monoclinic Hf2GeO6 (C2)
functional: PBE
volume per atom: 12.7 A^3/atom

L12 LuAl3 (Pm-3m)
functional: r2SCAN
volume per atom: 18.0 A^3/atom

monoclinic AlI2Br (C2/m)
functional: r2SCAN+D4
volume per atom: 41.5 A^3/atom

monoclinic Pt2GeSiTe2 (Cm)
functional: r2SCAN+rVV10
volume per atom: 20.9 A^3/atom

LuBeGe (P63/mmc)
functional: r2SCAN
volume per atom: 16.8 A^3/atom

monoclinic Tl2Cu2HfO4 (C2/m)
functional: r2SCAN+rVV10
volume per atom: 15.7 A^3/atom

Y4Co3Al5 (P-6m2)
functional: r2SCAN
volume per atom: 18.6 A^3/atom

rhombohedral Ba3Nb2S8 (R-3m)
functional: PBE
volume per atom: 28.6 A^3/atom

rhombohedral Lu2CI2 (R-3m)
functional: r2SCAN+rVV10
volume per atom: 25.1 A^3/atom

orthorhombic CdGaF5 (Immm)
functional: r2SCAN
volume per atom: 13.9 A^3/atom

orthorhombic InVO4
functional: r2SCAN+U
volume per atom: 13.6 A^3/atom
measured: volume 13.53 Å³/atom (diffraction)

CsCoO2 (Cmcm)
functional: r2SCAN+rVV10
volume per atom: 21.5 A^3/atom

orthorhombic Li2CrCl4 (Imma)
functional: r2SCAN+U
volume per atom: 20.5 A^3/atom
measured: Li2CrCl4 (C2/c): volume 20.39 Å³/atom (diffraction)

rhombohedral Na2HfF6 (R3)
functional: HSE06
volume per atom: 16.2 A^3/atom

hexagonal Ca3GeO5 (P63mc)
functional: r2SCAN
volume per atom: 14.3 A^3/atom

trigonal NaLi2Zn3P3 (P3m1), ISPIN = 1
functional: r2SCAN+rVV10
volume per atom: 16.6 A^3/atom